{"compound": "YCdSnSbO7", "space_group": "Imma", "method": "r²SCAN", "formation enthalpy [eV per atom]": -2.2}
{"compound": "ZrNbC2", "space_group": "R-3m", "system": "spin-orbit: if heavy", "method": "anisotropic Eliashberg theory in r²SCAN", "anisotropic Eliashberg Tc (r2SCAN, with any spin-orbit correction) [K]": 6.9}
{"compound": "Al3FeN4", "space_group": "P6_3mc, hexagonal", "system": "(0001) surface", "method": "r²SCAN", "remark": "may be polar", "surface energy γ [J/m2]": 2.4}
{"compound": "URbSbO6", "space_group": "P4_1, tetragonal", "method": "r²SCAN", "crystal density [g/cm3]": 5.77, "formation energy ΔEcp relative to the most competing phases [meV atom⁻¹]": -6, "energy of cohesion [eV per atom]": 5.32}
{"compound": "Ir2Pt3P10", "space_group": "Pc", "method": "HSE06", "computed band-gap energy [eV]": 1.2}
{"compound": "PtIr2Ti12Si", "space_group": "Fm-3, cubic", "method": "r²SCAN", "computed band-gap energy [eV]": 0.0}
{"compound": "Cu2BaO4", "space_group": "Fmmm, orthorhombic", "system": "temperature: 300", "method": "r²SCAN+U", "maximum directional κL at 300 K from the r2SCAN+U phonon Boltzmann transport equation [W/m·K]": 30.88, "average lattice thermal conductivity of the isotopically pure crystal at 300 K (BTE, r2SCAN+U) [W/m·K]": 13.93, "4-phonon to total scattering rate ratio τ_4ph⁻¹/τ_tot⁻¹ for heat-carrying modes (phonon BTE, r2SCAN+U, 300 K) [%]": 10.8, "MFP above which phonons contribute half of κL at 300 K from the Boltzmann transport equation with r²SCAN+U [nm]": 17.9, "lattice thermal conductivity along the a axis at 300 K from the Boltzmann transport equation with r2SCAN+U [W/m·K]": 30.88, "b-axis κL at 300 K from the phonon BTE with r2SCAN+U [W/m·K]": 4.08}
{"compound": "Tm5Pb2Ge2", "space_group": "Cmce", "system": "(401) surface", "method": "r²SCAN", "electron work function [eV]": 3.9}
{"compound": "gallium phosphide", "method": "r²SCAN", "formation enthalpy [eV per atom]": -0.5, "experiment": "formation enthalpy = -103.8 kJ/mol (from red phosphorus)"}
{"compound": "NiTiSb", "space_group": "F-43m, cubic", "system": "(331) surface", "method": "r²SCAN+rVV10", "surface energy γ [J/m2]": 1.5}
{"compound": "Tl2SiTe3", "space_group": "P2_1/c, monoclinic", "system": "temperature: 600, bands: hse06, carriers: electrons, doping: 19", "method": "phonons at Γ and the response to a field (r²SCAN+rVV10)", "zero-frequency dielectric constant ε(0) given to AMSET": 23.7, "effective polar-optical-phonon (POP) energy [meV]": 10}
{"compound": "HfO4Se", "space_group": "C2/c, monoclinic", "method": "r²SCAN+D4", "net magnetization [μB per atom]": 0.0}
{"compound": "Ge3SiO4Se4", "space_group": "P-4, tetragonal", "method": "r²SCAN", "crystal density [g/cm3]": 4.20, "formation energy ΔEcp relative to the most competing phases [meV atom⁻¹]": 135, "energy of cohesion [eV per atom]": 4.38}
{"compound": "In2MgGeAsP3", "space_group": "Cm, monoclinic", "method": "HSE06", "computed min. direct gap [eV]": 1.77, "crystal density [g/cm3]": 4.20}
{"compound": "Cu16O7", "space_group": "I-43m, cubic", "system": "temperature: 600, bands: hse06, doping: 21", "method": "r²SCAN's bands fitted to HSE06's (with spin-orbit coupling)", "Eg used (HSE06+SOC, < 0 for band overlap) [eV]": 2.14}
{"compound": "AgSbS2", "space_group": "Cm", "method": "HSE06", "computed min. direct gap [eV]": 1.71, "computed Eg^SOC [eV]": 0.80, "crystal density [g/cm3]": 5.19, "formation energy ΔEcp relative to the most competing phases [meV atom⁻¹]": 75, "experiment": "AgSbS2 (miargyrite, C2/c): density = 5.2 g/cm³; AgSbS2 (miargyrite, monoclinic, Cc): band gap = 1.72 eV (powder, diffuse reflectance spectroscopy); AgSbS2 (phase not stated): band gap = 1.73 eV"}
{"compound": "Ga24La6Sb29", "space_group": "P-3m1, trigonal", "method": "PBEsol", "formation enthalpy [eV per atom]": -0.3}
{"compound": "MgAl2SiN4", "space_group": "Pnma", "method": "r²SCAN+rVV10", "lattice thermal conductivity along the a axis at 300 K from the Boltzmann transport equation with r2SCAN [W/m·K]": 43.93, "lattice thermal conductivity along the b axis at 300 K (BTE, r2SCAN) [W/m·K]": 53.81, "lattice thermal conductivity κL in the c direction at 300 K from the phonon BTE with the r2SCAN functional [W/m·K]": 49.81, "κ-weighted median phonon MFP (r2SCAN, BTE, 300 K) [nm]": 283.9, "average LTC at 300 K excluding isotope scattering, from r2SCAN Boltzmann transport calculations [W/m·K]": 50.47, "τ_4ph⁻¹/τ_tot⁻¹ for heat-carrying modes (r2SCAN-BTE, T = 300 K) [%]": 5.9}
{"compound": "ZnLa2GeC6", "space_group": "P-6m2, hexagonal", "system": "spin-orbit: if heavy", "method": "phonons alone in r²SCAN, at 300 K", "r2SCAN electron-phonon resistivity at 300 K, SOC-corrected where applicable [uOhm cm]": 23.69, "r2SCAN electron mean free path at 300 K, including any spin-orbit correction [nm]": 11.9}
{"compound": "CdTe2", "space_group": "P-42_1m, tetragonal", "method": "r²SCAN+rVV10", "compression modulus [GPa]": 24}
{"compound": "Al2Zn15Y2", "space_group": "R-3m, rhombohedral", "system": "pair: Al Zn", "method": "PET-MAD, in a cluster expansion on structures that the potential relaxed and DFT didn't", "remark": "not scaled to DFT", "DFT-scaled ordering energy (ML potential cluster expansion) [meV atom⁻¹]": 8}
{"compound": "Ti3C2Se", "space_group": "P6_3/mmc, hexagonal", "method": "r²SCAN", "ωln [meV]": 37.4, "electron–phonon coupling constant times mean square phonon energy in r2SCAN [meV²]": 278}
{"compound": "Cr2Co4O9", "space_group": "P-3c1, trigonal", "method": "r²SCAN", "compression modulus [GPa]": 261}
{"compound": "NiK2O3", "space_group": "Cmcm, orthorhombic", "method": "r²SCAN+U", "compression modulus [GPa]": 40}